Within GGA-PBE, rock-salt ScN (Fm-3m) is found to have a bulk modulus K of 198 GPa. Experiment gives it a bulk modulus of 221 GPa (powder, synchrotron XRD in a diamond anvil cell to 53.9 GPa). trigonal Pb3HfZrTiO9 (P3m1) was studied in r²SCAN, where its mh* (harmonic average over directions) equals 0.718 m_0. Within GGA-PBEsol, orthorhombic In2GaAlSb4 (Pmm2) (remark: without LO-TO splitting) is found to have a top zone-centre optical mode of 299 1/cm. A sheet of ZrSSe (+2% biaxial strain in its plane) was studied in PET-OMat-S (machine-learned potential), where its frequency of the lowest Γ-point optical mode (negative values denote imaginary frequencies) equals 88.30 1/cm. monoclinic CSi2O6 (C2) was studied in GW (G₀W₀@PBE), where its calculated Eg (direct) equals 9.382 eV. Within PBE+D3(BJ), rhombohedral MgZnO2 (R3m) is found to have a calculated Eg of 1.58 eV. Experimentally, MgZnO2 (alloy, P63mc) has a band gap of 4.5 eV (film). rhombohedral AgCu5AlSn (R3m) was studied in PET-OMat-S (machine-learned potential), where its frequency of the lowest Γ-point optical mode (negative values denote imaginary frequencies) equals 51.90 1/cm. Within GGA-PBE, Ga6AlN7 (C2/m) (remark: doubtful) is found to have a mh* (harmonic average over directions) of 0.734 m_0.